compound & space group & system & functional & remark & result & observed \\
\hline
GaInP$_{2}$ & P3m1, trigonal & uniaxially strained by +3% along [11$\bar{2}$0], zero transverse strain & HSE06@PBE & - & calculated E$_{g}$ 1.21 eV & GaInP2 (phase not stated): band gap = 1.83 eV (p-type) \\
Si$_{4}$GeSn$_{3}$ & P2, monoclinic & +1.5% [001]/[010] shear strain & DFT-PBEsol & - & average DOS within approximately ±0.2 eV of the Fermi level 0.042 states/eV per atom; strain energy 0.816 meV/atom; shear stress 0.692 GPa & - \\
Cu$_{2}$Pt & I4/mmm, tetragonal & - & DFT-r2SCAN & doubtful: it includes the strain energy of another functional's geometry & formation energy from the elements -0.13 eV/atom & - \\
AlGa$_{2}$InO$_{6}$ & Cm, monoclinic & uniaxially strained by -1% along [001] & DFT-PBE & - & a-axis length 12.65 Å; cell parameter along the b axis 3.131 Å; c lattice constant 5.925 Å; density 5.475 g/cc; mean nearest-neighbor separation 1.899 Å; shortest Ga–neighbor distance in the first coordination shell 1.841 Å & - \\
Sn$_{2}$PO$_{4}$Cl & Ama2, orthorhombic & +1.6% (001) biaxial strain & DFT-PBE & - & electron effective mass 0.58 mₑ & - \\
1T-PtS$_{2}$ & - & - & DFT (LDA) & - & cell volume per atom 16.5 A^3/atom & volume = 18.26 Å³/atom (diffraction) \\
Nb$_{2}$TaN$_{3}$ & P2$_{1}$/m, monoclinic & uniaxially strained by -2% along [001] & DFT-r2SCAN & - & cell volume per atom 10.7 A^3/atom & - \\
GeC$_{7}$ & P$\bar{4}$3m, cubic & - & revPBE & - & m$_{h}$* (harmonic average over directions) 0.348 mₑ & - \\
Na4Br3Cl & Pm-3m & +1% biaxial strain in the (001) plane & optB88-vdW & - & electron effective mass 0.34 mₑ & - \\
Ga$_{2}$InYO$_{6}$ & P$\bar{3}$m1, trigonal & - & HSEsol & - & calculated E$_{g}$ 3.50 eV & - \\
FeRe$_{3}$Hf$_{9}$Sb & P6$_{3}$/mmc, hexagonal & - & DFT-PBE & - & net magnetic moment μ 0.05 μB/atom & - \\
NaCdSb & Pnma & -0.8% biaxial strain in the (001) plane & MACE-MPA-0 (machine-learned potential) & without LO-TO splitting & top zone-centre optical mode 138 cm^-1 & - \\
Co2Al5 & C2/m & +2.4% biaxial strain in the (100) plane & PET-OMAD-S (machine-learned potential) & - & strain energy 10.60 meV/atom; mean in-plane stress σ$_{∥}$ (positive = tensile) 4.955 GPa & - \\
MnP-type FeAs & - & P = 10 GPa & DFT-r2SCAN & - & highest spin moment of any atom 1.612 μ_B & FeAs (MnP type, Pnma) at ambient pressure: ordered moment = 0.5 μB (for Fe, double-helical magnetic order) \\
RbF & Fm-3m & +1% uniaxial strain along [110] & PET-MAD-S 1.6 (machine-learned potential) & - & cell volume per atom 22.3 A^3/atom & unstrained RbF (Fm-3m): volume = 22.43 Å³/atom (diffraction) \\
ZrHf$_{2}$S$_{6}$ & - & 2D slab, isotropic in-plane strain of +2% & SCAN & - & electron affinity χ 5.10 eV & - \\